[r2SCAN] Ga6InAs5Sb2 (Imm2), P = 1.5 GPa: volume = 24.6 A^3/atom
[r2SCAN] CdCaSrS3 (C2/c): softest optical mode frequency at q = 0 (negative if unstable) = 14.18 cm⁻¹, ε_∞ (isotropic average) = 5.341, polarization-averaged long-wavelength refractive index = 2.311
[HSE06] PbSi4O9 (C2): computed bandgap energy = 4.90 eV
[PET-OMat-S (machine-learned potential)] ZnMg4O5 (I4/mmm): stiffness matrix element C44 = 125.4 GPa, ν_VRH = 0.227, longitudinal sound velocity v_l (polycrystalline) = 8.428 km/s, transverse sound velocity v_t of the polycrystalline aggregate = 5.009 km/s, Debye temperature derived from elastic moduli = 772.7 K
[PET-OMAD-S (machine-learned potential)] RhCuAl6 (Cmmm): softest optical mode frequency at q = 0 (negative if unstable) = 94.14 cm⁻¹
[MACE-MPA-0 (machine-learned potential)] YSc5N6 (P2/m): modulus of rigidity (Hill average) = 150.4 GPa, Young's modulus (Voigt–Reuss–Hill average) = 352.4 GPa, ν_VRH = 0.171, longitudinal sound velocity v_l (polycrystalline) = 9.133 km/s, transverse sound velocity v_t of the polycrystalline aggregate = 5.752 km/s, Debye temperature derived from elastic moduli = 820.9 K
[r2SCAN+SOC] Ba2ScRuO6 (Fm-3m) (remark: not the ground state): net magnetization = 0.30 μB/atom
[r2SCAN] delafossite CuScO2 (R-3m): softest optical mode frequency at q = 0 (negative if unstable) = 138.0 cm⁻¹
[LDA] wurtzite GaN, applied [1-100]–[11-20] shear of +2.25%: E_strain = 1.938 meV/atom, σ_shear = 2.474 GPa
[DD-RSH-CAM] LaSeF (Cmcm): computed bandgap energy = 4.36 eV; vs lab value: LaSeF (P4/nmm): band gap = 2.2 eV
[rVV10] bismuthinite (Bi2S3) (Pnma), -2.4% uniaxial strain along [001]: softest optical mode frequency at q = 0 (negative if unstable) = 15.03 cm⁻¹
[revTPSS] Rb2CsAsF6 (R3) (remark: doubtful: it includes the strain energy of another functional's geometry): E_form = -2.49 eV/atom